Computed values

Compound	Symmetry	Case	Functional	Remark	Result	expt.
CaZrN<sub>2</sub>	R-3m	neutral interstitial hydrogen atom (H<sub>i</sub>), periodic cell with 28 atoms	r²SCAN	-	calculated largest E<sub>g</sub> near the Fermi energy 0.883 eV; calculated energy of the lowest unoccupied state relative to the highest occupied state 0.000 eV	-
Li2AgInCl6	R3, rhombohedral	-	HSE06	-	calculated largest E<sub>g</sub> near the Fermi energy 3.852 eV; calculated energy of the lowest unoccupied state relative to the highest occupied state 3.852 eV	-
GaAl2N3	C2/m	P substituting for N (site 1 of 4), 1 in 18	r²SCAN	-	calculated largest E<sub>g</sub> near the Fermi energy 2.164 eV; calculated energy of the lowest unoccupied state relative to the highest occupied state 2.164 eV	GaAl2N3 (alloy, P63mc): band gap = 4.87 eV (film, optical transmittance and reflectance)
Ga<sub>6</sub>AlP<sub>4</sub>As<sub>3</sub>	Imm2	-	PBEsol	-	calculated largest E<sub>g</sub> near the Fermi energy 1.238 eV; calculated energy of the lowest unoccupied state relative to the highest occupied state 1.238 eV	-
ordered AlP<sub>0.125</sub>As<sub>0.625</sub>Sb<sub>0.25</sub>	Pm	neutral antimony vacancy (V<sub>Sb</sub>) (site 2 of 2), periodic cell with 64 atoms	DD-RSH-CAM	-	calculated largest E<sub>g</sub> near the Fermi energy 0.867 eV; calculated energy of the lowest unoccupied state relative to the highest occupied state 0.867 eV; net spin magnetization integrated over the cell 1 Bohr magnetons; maximum atom-resolved spin moment 0.137 Bohr magnetons	-
K3Na3Pt3SbTe5	P1	far pair	HSE06	-	calculated largest E<sub>g</sub> near the Fermi energy 0.617 eV; calculated energy of the lowest unoccupied state relative to the highest occupied state 0.617 eV; net spin magnetization integrated over the cell 2 Bohr magnetons; maximum atom-resolved spin moment 0.267 Bohr magnetons	-
LN-type ZnSnO<sub>3</sub>	-	zinc-site palladium (Pd<sub>Zn</sub>), on 1 of 8 sublattice sites	GW (G0W0@HSE06)	-	calculated largest E<sub>g</sub> near the Fermi energy 2.297 eV; calculated energy of the lowest unoccupied state relative to the highest occupied state 2.297 eV	undoped ZnSnO3 (R3c): band gap = 3.4 eV
NiTeO<sub>4</sub>	P-1	-	r²SCANh	-	calculated largest E<sub>g</sub> near the Fermi energy 1.985 eV; calculated energy of the lowest unoccupied state relative to the highest occupied state 1.985 eV; maximum atom-resolved spin moment 1.718 Bohr magnetons	-
zinc-blende GaP	F-43m	phosphorus-site bismuth (Bi<sub>P</sub>), dopant: Bi, 6.25%	HISS+SOC	-	calculated largest E<sub>g</sub> near the Fermi energy 1.891 eV; calculated energy of the lowest unoccupied state relative to the highest occupied state 1.891 eV	undoped GaP (zinc blende, F-43m): band gap = 2.34 eV (10 K)
ordered Na<sub>2</sub>CaGeI<sub>0.25</sub>Cl<sub>5.75</sub>	P1	-	r²SCANh	-	calculated largest E<sub>g</sub> near the Fermi energy 4.697 eV; calculated energy of the lowest unoccupied state relative to the highest occupied state 4.697 eV	-
ordered CdSe<sub>0.4</sub>Te<sub>0.6</sub>	Imm2	neutral tellurium vacancy (V<sub>Te</sub>) (site 2 of 2), periodic cell with 30 atoms	rev-vdW-DF2	-	calculated largest E<sub>g</sub> near the Fermi energy 0.968 eV; calculated energy of the lowest unoccupied state relative to the highest occupied state 0.968 eV	undoped CdSe0.4Te0.6 (alloy): band gap = 1.32 eV (minimum of gap versus composition)
Ag2CdGeS4	Pna21	-	HSE06	-	calculated largest E<sub>g</sub> near the Fermi energy 2.024 eV; calculated energy of the lowest unoccupied state relative to the highest occupied state 2.024 eV	band gap = 2.32 eV (orthorhombic, Pna2_1)
CdZn<sub>5</sub>S<sub>3</sub>Se<sub>3</sub>	R3	-	LDA	-	calculated largest E<sub>g</sub> near the Fermi energy 1.095 eV; calculated energy of the lowest unoccupied state relative to the highest occupied state 1.095 eV	-
ordered Cd<sub>0.25</sub>Zn<sub>0.75</sub>Se<sub>0.5</sub>Te<sub>0.5</sub>	R3m	neutral selenium vacancy (V<sub>Se</sub>) (next to 4 Zn), periodic cell with 32 atoms	r²SCAN	-	calculated largest E<sub>g</sub> near the Fermi energy 1.147 eV; calculated energy of the lowest unoccupied state relative to the highest occupied state 1.147 eV	-
KYRuH<sub>6</sub>	F-43m	-	vdW-DF-C09	-	calculated largest E<sub>g</sub> near the Fermi energy 2.245 eV; calculated energy of the lowest unoccupied state relative to the highest occupied state 2.245 eV	-
chalcopyrite AgAlS2	I-42d	In substituting for Ag, 1 in 8	BEEF-vdW	-	calculated largest E<sub>g</sub> near the Fermi energy 0.629 eV; calculated energy of the lowest unoccupied state relative to the highest occupied state 0.601 eV	undoped AgAlS2 (chalcopyrite, I-42d): band gap = 3.13 eV
3R-GaSe	-	gallium-site bismuth (Bi<sub>Ga</sub>) (site 1 of 2), on 1 of 14 sublattice sites	HSE06+D3(BJ)	-	calculated largest E<sub>g</sub> near the Fermi energy 1.638 eV; calculated energy of the lowest unoccupied state relative to the highest occupied state 1.638 eV	undoped GaSe (R3m): band gap = 2.0 eV
Cu<sub>2</sub>HgSiS<sub>3</sub>Te	Cm	-	HSE12s	-	calculated largest E<sub>g</sub> near the Fermi energy 1.363 eV; calculated energy of the lowest unoccupied state relative to the highest occupied state 1.363 eV	-
SiO2	Cmc21	neutral Ar interstitial, 24-atom cell	LAK	-	calculated largest E<sub>g</sub> near the Fermi energy 6.023 eV; calculated energy of the lowest unoccupied state relative to the highest occupied state 6.023 eV	undoped SiO2 (phase not stated): band gap = 9.0 eV (300 K)
orthorhombic Cu<sub>2</sub>ZnSiS<sub>4</sub>	-	sulfur-site bromine (Br<sub>S</sub>) (site 1 of 3), on 1 of 16 sublattice sites	B1WC	-	calculated largest E<sub>g</sub> near the Fermi energy 1.192 eV; calculated energy of the lowest unoccupied state relative to the highest occupied state 1.192 eV; net spin magnetization integrated over the cell 1 Bohr magnetons; maximum atom-resolved spin moment 0.253 Bohr magnetons	undoped Cu2ZnSiS4 (orthorhombic, wurtzite-derived, Pmn21): band gap = 3.04 eV
wurtzite CdS	P63mc	Lu substituting for Cd, 1 in 18	PBEsol	-	calculated largest E<sub>g</sub> near the Fermi energy 1.192 eV; calculated energy of the lowest unoccupied state relative to the highest occupied state 0.000 eV	undoped CdS (P63mc): band gap = 2.4 eV (bulk)
GaAl<sub>2</sub>P<sub>3</sub>	P6<sub>3</sub>mc	-	r²SCAN+D3(BJ)	-	calculated largest E<sub>g</sub> near the Fermi energy 1.855 eV; calculated energy of the lowest unoccupied state relative to the highest occupied state 1.855 eV	-
SbSeO	-	antimony-site sulfur (S<sub>Sb</sub>) in a sheet, on 1 of 10 sublattice sites	HSE06	doubtful: the cell isn't fully relaxed	calculated largest E<sub>g</sub> near the Fermi energy 1.713 eV; calculated energy of the lowest unoccupied state relative to the highest occupied state 1.713 eV; net spin magnetization integrated over the cell 1 Bohr magnetons; maximum atom-resolved spin moment 0.351 Bohr magnetons	-
GeSe<sub>2</sub>	I-42d	germanium-site manganese (Mn<sub>Ge</sub>), on 1 of 16 sublattice sites	DD-PBE0	-	calculated largest E<sub>g</sub> near the Fermi energy 0.846 eV; calculated energy of the lowest unoccupied state relative to the highest occupied state 0.673 eV; net spin magnetization integrated over the cell 3 Bohr magnetons; maximum atom-resolved spin moment 3.609 Bohr magnetons	undoped GeSe2 (amorphous): optical gap = 2.25 eV